First-principles data

Calculations on Cu<sub>2</sub>GeSeTe<sub>2</sub> (Cm) with DFT-PBEsol yield an average volume per atom of 24 Å^3/atom. Calculations on CsRbHOCl (P1) (biaxial ε<sub>∥</sub> = +0.75%, (001) plane) with DFT-r2SCAN yield an average volume per atom of 28 Å^3/atom. Calculations on InGa<sub>2</sub>P<sub>3</sub> (Cc) with SCAN+rVV10 yield an average volume per atom of 22 Å^3/atom. With DFT-PBEsol, we obtain for SrSn<sub>2</sub>Te<sub>3</sub> (P-3m1) an average volume per atom of 33 Å^3/atom. With DFT-r2SCAN, we obtain for PdPt<sub>2</sub>Bi<sub>2</sub> (R-3m) an average volume per atom of 21 Å^3/atom. With PET-MAD-S 1.6+D3(BJ) (machine-learned potential), we obtain for Be<sub>2</sub>Zn<sub>3</sub>Se<sub>4</sub>Te (Imm2) an average volume per atom of 21 Å^3/atom. Calculations on CsMgH<sub>2</sub>F (P4/mmm) with DFT-r2SCAN yield an average volume per atom of 15 Å^3/atom. Calculations on CrB-type NiB with r2SCAN-L yield an average volume per atom of 8 Å^3/atom. Experimentally, NiB (Cmcm) has a volume of 8.02 Å³/atom (diffraction).